Computed values

1. SrCaRu2O6 (space group I-42m), +1% biaxial strain in the (001) plane, other dimensions held: SevenNet-l3i5 (machine-learned potential) energy relative to the unstrained cell 2.407 meV/atom, mean in-plane stress, positive in tension 3.165 GPa
2. RuCoNi2Ge4 (space group Pm), biaxially strained by -1.5% in the (001) plane: MACE-MPA-0 (machine-learned potential) energy relative to the unstrained cell 5.065 meV/atom, mean in-plane stress, positive in tension -3.961 GPa
3. MgCdPI (space group P3m1): PET-OMAD-S+D3(BJ) (machine-learned potential) elastic constant C44 2.68 GPa
4. L12 Pd3Fe (space group Pm-3m): DFT (r2SCAN) density of states within about 0.2 eV of the Fermi level 0.625 states/eV per atom, mean Fermi velocity 3.840 10⁵ m/s, spin polarisation near the Fermi level -49.43 %, largest spin moment on one atom 3.523 μB; vs lab value: ordered moment 2.73 μB (Cu3Au type, for Fe, 300 K, neutron diffraction and magnetization)
5. NiFe (space group Imma): SevenNet-0 (machine-learned potential) volume 11.3 Å³ per atom; vs lab value: NiFe (P4/mmm): volume 11.49 Å³/atom (diffraction)
6. Mg4ZrTiO8 (space group C2/m): DFT (r2SCAN) (remark: doubtful) electron effective mass 1.92 electron masses
7. ordered Zr0.75Ti0.25O2 (space group Amm2): DFT (r2SCAN) (remark: doubtful) electron effective mass 2.48 electron masses
8. ordered InSe0.5S0.5, 2D slab, biaxial strain ε_∥ = +2%: HSE03 (remark: doubtful) electron affinity 4.69 eV
9. Pt6TiSi2 (space group P-6), biaxially strained by -1% in the (0001) plane: DFT (r2SCAN) volume 14.9 Å³ per atom
10. Sn2ZrTiO6 (space group R3m): PW91 (remark: doubtful: it includes the strain energy of another functional's geometry) energy relative to the Amm2 structure -8.89 meV/atom
11. PbTiO3 (space group Pm-3m), on the lattice of PbHfO3: GW (G0W0@PBEsol) theoretical smallest direct gap 2.812 eV
12. Co2Ni2SiGe3 (space group Pm): MACE-MPA-0 (machine-learned potential) volume 13.1 Å³ per atom